rev-vdW-DF2 predicts that Pd₃Au₃Sn₂ (R3̄m, rhombohedral) (remark: doubtful: it includes the strain energy of another functional's geometry) has an energy of formation of -0.2 eV/atom.

DFT-PBE gives MnHg₂Te₃ (Cm, monoclinic) a volume of 35 Å³/atom.

DFT-r2SCAN gives spinel zinc gallium oxide a bulk modulus of 198 GPa. Measurements on it find a bulk modulus of 233 GPa (spinel).

DFT-r2SCAN gives MgCdSn₂O₄ (Pm, monoclinic) (in the MgCdZn₂O₄ lattice) a mean distance to the nearest neighbour of 1.974 Å and a mean distance from the Sn site to its 4 nearest neighbours of 2.097 Å.

revTPSS gives TiSSe (P3̄m1, trigonal) a computed band gap of 0.0 eV.

DFT-PBE predicts that manganese monoselenide (MnSe) (Pmc2₁, orthorhombic) (uniaxial strain ε = -3% along [100]) has a net moment of 0.0 μB/atom.

PBE+D3(BJ) predicts that W₄Se₇Te (P3m1, trigonal) ((0001) biaxial strain, ε_∥ = -4.5%, ε_⊥ = 0) has a mean distance to the nearest neighbour of 2.527 Å, a shortest distance from Se to its first shell of neighbours of 2.506 Å and a longest distance from Se to its first shell of neighbours of 2.514 Å.

DFT-PBEsol predicts that zinc germanium dinitride (ZnGeN₂) (P3m1, trigonal) has a volume of 12 Å³/atom. Measurements on ZnGeN2 (Pna21) find a volume of 11.40 Å³/atom (diffraction).

DFT-PBEsol gives Sn2Ge5Si (P3m1) (-0.8% biaxial strain in the (0001) plane) a mean in-plane stress, positive in tension of -1.226 GPa.

LAK gives Sr₂Ti₂Bi₂OF₂ (I4/mmm, tetragonal) (remark: doubtful: it includes the strain energy of another functional's geometry) an energy of formation of -2.3 eV/atom.

PW91 predicts that Pt₄GeSi₃ (Pm, monoclinic) has a density of states within about 0.2 eV of the Fermi level of 0.250 states/eV per atom.

PBE+D3(BJ) gives AgCu₇O₄ (C2/m, monoclinic) (remark: doubtful: it includes the strain energy of another functional's geometry) an energy of formation of -0.3 eV/atom.

DFT-PBEsol gives Sc₂Y₂AlN₅ (R3m, rhombohedral) (+1.5% (0001) biaxial strain) (remark: doubtful: the gap is so narrow that the bands may be crossed or inverted) a computed smallest direct gap of 1.025 eV.

DFT-PBEsol gives Ti₃TlC (Pm3̄m, cubic) a volume of 15 Å³/atom.

SevenNet-l3i5 (machine-learned potential) predicts that TiNbGa₂ (Pmmm, orthorhombic) (-1.5% (001) biaxial strain) has a volume of 16 Å³/atom.

DFT-PBE predicts that bismuth scandium oxide (BiScO₃) (P4mm, tetragonal) has an energy of formation of -2.3 eV/atom.